DFT results

DFT (PBEsol) run on ordered Cd₀.₅Hg₀.₅Se (No. 156), under biaxial strain of -4.5% in the (112̄0) plane finished: unit cell dimension a = 4.249 angstrom, c = 6.744 angstrom, ρ_calc = 7.080 g/cm^3, mean NN distance = 2.610 angstrom, shortest Se–neighbor distance in the first coordination shell = 2.606 angstrom, d_max from Se to its first coordination shell = 2.659 angstrom
DFT (PBEsol) run on NbCo2Al (P4/mmm) finished: unit cell dimension a = 2.766 angstrom, c = 6.495 angstrom, ρ_calc = 7.943 g/cm^3, mean NN distance = 2.496 angstrom
DFT (PBE) run on ordered Ba₀.₅Sr₀.₅TiO₃ (No. 123), external pressure of 3 GPa finished: unit cell dimension a = 3.965 angstrom, c = 7.925 angstrom, ρ_calc = 5.553 g/cm^3, mean NN distance = 2.133 angstrom, shortest Sr–neighbor distance in the first coordination shell = 2.755 angstrom, d_max from Sr to its first coordination shell = 2.804 angstrom
DFT (PBEsol) run on Co6ZrSiGe5 (P-6m2) finished: unit cell dimension a = 4.979 angstrom, c = 7.657 angstrom, ρ_calc = 8.445 g/cm^3, mean NN distance = 2.405 angstrom, shortest Zr–neighbor distance in the first coordination shell = 2.613 angstrom, d_max from Zr to its first coordination shell = 3.155 angstrom
DFT (PBE) run on La₂CuAl (No. 123), uniaxial strain ∥ [001]: -1.5% finished: unit cell dimension a = 3.689 angstrom, c = 7.616 angstrom, ρ_calc = 5.903 g/cm^3, mean NN distance = 3.210 angstrom, shortest La–neighbor distance in the first coordination shell = 3.190 angstrom, d_max from La to its first coordination shell = 3.944 angstrom
DFT (PBEsol) run on ordered Ge₀.₅Si₀.₅O₂ (No. 5), under biaxial strain of +1.5% in the (001) plane finished: unit cell dimension a = 9.044 angstrom, b-axis lattice constant = 5.111 angstrom, c = 8.393 angstrom, ρ_calc = 2.820 g/cm^3, mean NN distance = 1.688 angstrom, shortest Ge–neighbor distance in the first coordination shell = 1.758 angstrom
DFT (PBEsol) run on ordered Sn₀.₂₅Si₀.₂₅Ge₀.₅ (No. 160) finished: unit cell dimension a = 4.121 angstrom, c = 20.26 angstrom, ρ_calc = 4.882 g/cm^3, mean NN distance = 2.464 angstrom, shortest Ge–neighbor distance in the first coordination shell = 2.396 angstrom, d_max from Ge to its first coordination shell = 2.644 angstrom
rev-vdW-DF2 run on graphite (C) (No. 194), under biaxial strain of -2.4% in the (0001) plane finished: unit cell dimension a = 2.406 angstrom, c = 6.605 angstrom, ρ_calc = 2.408 g/cm^3, mean NN distance = 1.389 angstrom, shortest C–neighbor distance in the first coordination shell = 1.389 angstrom, d_max from C to its first coordination shell = 1.389 angstrom [experiment: unstrained C (hexagonal (graphite), P63/mmc): density 2.25 g/cm³; unstrained C (hexagonal graphite, P63/mmc): a = 2.462, c = 6.707 Å (300 K, quoted earlier experiment)]
DFT (PBEsol) run on ordered Hf₀.₄Zr₀.₆N (No. 139) finished: unit cell dimension a = 3.198 angstrom, c = 22.70 angstrom, ρ_calc = 10.02 g/cm^3, mean NN distance = 2.249 angstrom
DFT (PBEsol) run on Tl₂TaNbS₅O (No. 47), external pressure of 1 GPa finished: unit cell dimension a = 4.416 angstrom, b-axis lattice constant = 4.822 angstrom, c = 9.662 angstrom, ρ_calc = 6.933 g/cm^3, mean NN distance = 2.472 angstrom, shortest O–neighbor distance in the first coordination shell = 2.208 angstrom
DFT (PBEsol) run on InAl₂ (No. 139), external pressure of 4 GPa finished: unit cell dimension a = 3.013 angstrom, c = 12.09 angstrom, ρ_calc = 5.107 g/cm^3, mean NN distance = 2.842 angstrom
DFT (PBE) run on Fe₂Co₄InSi (No. 166), under biaxial strain of +2% in the (0001) plane finished: unit cell dimension a = 4.164 angstrom, c = 20.07 angstrom, ρ_calc = 8.103 g/cm^3, mean NN distance = 2.382 angstrom, shortest Fe–neighbor distance in the first coordination shell = 2.367 angstrom, d_max from Fe to its first coordination shell = 2.939 angstrom
DFT (PBEsol) run on 4H-SiC, uniaxial strain ∥ [11̄00]: +2.4% finished: unit cell dimension a = 3.130 angstrom, c = 10.05 angstrom, ρ_calc = 3.167 g/cm^3, mean NN distance = 1.892 angstrom, shortest Si–neighbor distance in the first coordination shell = 1.891 angstrom, d_max from Si to its first coordination shell = 1.912 angstrom [experiment: unstrained SiC (4-layer polytype, P63mc): density 3.21 g/cm³ (ceramic, sintered, mixed 4H/6H, powder with 0.6 wt% O); unstrained SiC (4H, P63mc): a = 3.081, c = 10.085 Å]
DFT (PBE) run on HfTa2NbN4 (Cmmm), at 1.5 GPa finished: unit cell dimension a = 6.274 angstrom, b-axis lattice constant = 8.873 angstrom, c = 3.145 angstrom, ρ_calc = 13.08 g/cm^3, mean NN distance = 2.211 angstrom, shortest Nb–neighbor distance in the first coordination shell = 2.231 angstrom
DFT (PBEsol) run on NaScMn₄As₄ (No. 12) finished: unit cell dimension a = 11.35 angstrom, b-axis lattice constant = 3.845 angstrom, c = 7.552 angstrom, ρ_calc = 6.276 g/cm^3, mean NN distance = 2.465 angstrom, interaxial angle β in the conventional cell = 109.4 degrees
PBE+D3(BJ) run on ordered In₀.₃₇₅Ga₀.₆₂₅Te₀.₁₂₅Se₀.₈₇₅ (No. 8) finished: unit cell dimension a = 33.42 angstrom, b-axis lattice constant = 3.900 angstrom, c = 6.763 angstrom, ρ_calc = 5.282 g/cm^3, mean NN distance = 2.519 angstrom, interaxial angle β in the conventional cell = 101.6 degrees
PBE+D3(BJ) run on ordered Hf₀.₈Zr₀.₂S₀.₄Se₁.₆ (No. 164), external pressure of 6 GPa finished: unit cell dimension a = 3.587 angstrom, c = 28.37 angstrom, ρ_calc = 7.888 g/cm^3, mean NN distance = 2.598 angstrom, shortest S–neighbor distance in the first coordination shell = 2.507 angstrom, d_max from S to its first coordination shell = 2.507 angstrom
DFT (r2SCAN) run on ordered Ta₀.₅Nb₀.₅N (No. 12) finished: unit cell dimension a = 10.36 angstrom, b-axis lattice constant = 3.095 angstrom, c = 5.461 angstrom, ρ_calc = 11.59 g/cm^3, mean NN distance = 2.141 angstrom, interaxial angle β in the conventional cell = 98.66 degrees
DFT (r2SCAN) run on Ni₃Cu₃Sn₂ (No. 6) finished: unit cell dimension a = 4.600 angstrom, b-axis lattice constant = 4.284 angstrom, c = 5.349 angstrom, ρ_calc = 9.519 g/cm^3, mean NN distance = 2.566 angstrom, interaxial angle β in the conventional cell = 90.69 degrees
DFT (LDA) run on Si₂N₂O (No. 36) finished: unit cell dimension a = 8.887 angstrom, b-axis lattice constant = 5.495 angstrom, c = 4.844 angstrom, ρ_calc = 2.813 g/cm^3, mean NN distance = 1.662 angstrom, shortest Si–neighbor distance in the first coordination shell = 1.625 angstrom [experiment: a = 8.891, b = 5.478, c = 4.83 Å (diffraction, on the paper's own axes), density 2.81 g/cm³ (orthorhombic, theoretical (full) density)]
DFT (PBE) run on SiZrO4 (I-4m2), -2.4% biaxial strain in the (001) plane finished: unit cell dimension a = 3.663 angstrom, c = 10.19 angstrom, ρ_calc = 4.453 g/cm^3, mean NN distance = 1.836 angstrom, shortest O–neighbor distance in the first coordination shell = 1.769 angstrom, d_max from O to its first coordination shell = 1.858 angstrom [experiment: unstrained SiZrO4 (α, I41/amd): density 4.7 g/cm³]
DFT (PBEsol) run on SrTiSi2 (Pmc21), at 4 GPa finished: unit cell dimension a = 3.635 angstrom, b-axis lattice constant = 6.349 angstrom, c = 7.064 angstrom, ρ_calc = 3.905 g/cm^3, mean NN distance = 2.580 angstrom, shortest Si–neighbor distance in the first coordination shell = 2.381 angstrom
DFT (PBEsol) run on LiTaO₃ (No. 167), uniaxial strain ∥ [11̄00]: -1.5% finished: unit cell dimension a = 5.128 angstrom, c = 13.73 angstrom, ρ_calc = 7.451 g/cm^3, mean NN distance = 1.952 angstrom, shortest O–neighbor distance in the first coordination shell = 1.943 angstrom, d_max from O to its first coordination shell = 1.983 angstrom [experiment: unstrained LiTaO3 (trigonal, R-3c): a = 5.22, c = 13.763 Å; unstrained LiTaO3 (trigonal, R3c): density 7.454 g/cm³ (298 K, X-ray density)]
DFT (PBE) run on Sr2HfTiO6 (Amm2) finished: unit cell dimension a = 8.001 angstrom, b-axis lattice constant = 5.765 angstrom, c = 5.819 angstrom, ρ_calc = 6.156 g/cm^3, mean NN distance = 2.087 angstrom, shortest Sr–neighbor distance in the first coordination shell = 2.667 angstrom